Calculations on LiVF6 [Fm-3m] with GGA-PBE yield a formation energy from the elements of -2.84 eV/atom.
With HSE, we obtain for CsCuHgSe2 [I-4m2] a theoretical VBM–CBM gap of 1.36 eV.
With r²SCAN+rVV10, we obtain for EuO(OH) [Pmn21, orthorhombic] a net magnetization of 1.50 μB/atom.
Calculations on ZrTe5 [Cmcm, orthorhombic] with r²SCAN+rVV10 yield an atomic volume of 33.9 Å³/atom.
With r²SCAN+U, we obtain for Li2Ni3O5 [C2/m] a net magnetization of 0.20 μB/atom.
Calculations on Cs9GdTe6 [I-4] with GGA-PBE yield a calculated density of 3.76 g cm⁻³, an energy relative to competing phases of 52 meV atom⁻¹ and an atomization energy per atom of 2.62 eV/atom.
Calculations on La3V4O12 [Pmmm, orthorhombic] with GGA-PBE yield a calculated density of 5.90 g cm⁻³, an energy relative to competing phases of 49 meV atom⁻¹, an atomization energy per atom of 6.63 eV/atom and a total DOS at the Fermi energy of 0.18 per eV per atom.
Calculations on TiC [P63/mmc, hexagonal] with r²SCAN yield a formation energy from the elements of -0.92 eV/atom. In the lab, TiC (Fm-3m) shows a formation enthalpy of -44.1 kcal/mol (298 K).
With r²SCAN, we obtain for CoFeO2(OH)2 [P21/c, monoclinic] a B0 of 191 GPa.
Calculations on Rb2K2O(O2) [C2/m, monoclinic] with r²SCAN+rVV10 yield a formation energy from the elements of -1.15 eV/atom.
Calculations on BaZn2Sb2 [I4/mmm, tetragonal] with r²SCAN yield a calculated density of 6.13 g cm⁻³, an atomization energy per atom of 2.63 eV/atom and a total DOS at the Fermi energy of 0.06 per eV per atom.
Calculations on Ta4RhB4 [Immm, orthorhombic] with GGA-PBE yield an atomic volume of 11.7 Å³/atom.
With r²SCAN, we obtain for GdNi3 [R-3m, rhombohedral] a formation energy from the elements of -0.32 eV/atom.
Calculations on Rb2HfBr6 [P63mc, hexagonal] with r²SCAN+rVV10 yield a theoretical VBM–CBM gap of 3.51 eV.
Calculations on TiMnBN [Cmcm, orthorhombic] with r²SCAN yield a B0 of 257 GPa.
Calculations on NaMnO2 [P4/mmm] with r²SCAN+U yield a maximum on-site magnetic moment of 3.07 Bohr magnetons, a magnetic polarization J of 0.00 T and an energy advantage of parallel spin alignment over the best alternative arrangement of -211 meV per magnetic atom. As measured, NaMnO2 (C2/m) has an ordered moment of 2.92 μB (for Mn, neutron powder diffraction).
With HSE, we obtain for Mg2In2Se5 [Imm2, orthorhombic] a theoretical minimum direct band gap of 1.37 eV.
With GGA-PBE, we obtain for LuIrBeSi2 [I-4m2, tetragonal] a B0 of 146 GPa.
Calculations on CeB12 [Fm-3m] with the free ion's multiplets yield an effective paramagnetic moment μ_eff of the isolated f-electron ion at 300 K of 2.6 Bohr magnetons.
Calculations on NbVSi [Pnma] with r²SCAN yield a calculated density of 6.50 g cm⁻³, an energy relative to competing phases of -66 meV atom⁻¹, an atomization energy per atom of 5.97 eV/atom and a total DOS at the Fermi energy of 0.38 per eV per atom.
Calculations on AcCrHO2 [P42/mnm, tetragonal] with r²SCAN+rVV10 yield an atomic volume of 12.3 Å³/atom.
With optB86b-vdW, we obtain for SnGe2As3 [C2/m, monoclinic] a formation energy from the elements of -0.02 eV/atom.
With GGA-PBE, we obtain for Ca3BiBO3 [P63/mmc, hexagonal] an atomic volume of 19.0 Å³/atom.
With GGA-PBE, we obtain for CeYBi [I4/mmm] an atomic volume of 29.2 Å³/atom.
Calculations on Ta9Ni2Os4C5 [I4/mmm] with r²SCAN yield a calculated density of 16.40 g cm⁻³, an atomization energy per atom of 8.08 eV/atom and a total DOS at the Fermi energy of 0.38 per eV per atom.
With HSE, we obtain for Na2PtF4 [P4/mmm, tetragonal] a net magnetization of 0.00 μB/atom.
With HSE, we obtain for K4Au2Te [Cmmm, orthorhombic] a theoretical minimum direct band gap of 2.02 eV.
Calculations on AgTi2S4 [C2/c] with r²SCAN yield a net magnetization of 0.00 μB/atom.
Calculations on YCuTe2 [P3m1, trigonal] with r²SCANh yield a formation energy from the elements of -1.13 eV/atom.
Calculations on Rb2VRh3As4 [Cmme, orthorhombic] with r²SCAN+rVV10 (remark: the magnetic order is undecided) yield a maximum on-site magnetic moment of 1.60 Bohr magnetons, a magnetic polarization J of 0.00 T, an abs((N_↑ − N_↓)/(N_↑ + N_↓)) at EF of 0.0 % and an energy advantage of parallel spin alignment over the best alternative arrangement of -3 meV per magnetic atom.
Calculations on Li5ScS4 [R3m] with r²SCAN yield a net magnetization of 0.00 μB/atom.
With r²SCAN+rVV10, we obtain for Tl2Hg2Se3S [P1, triclinic] a net magnetization of 0.00 μB/atom.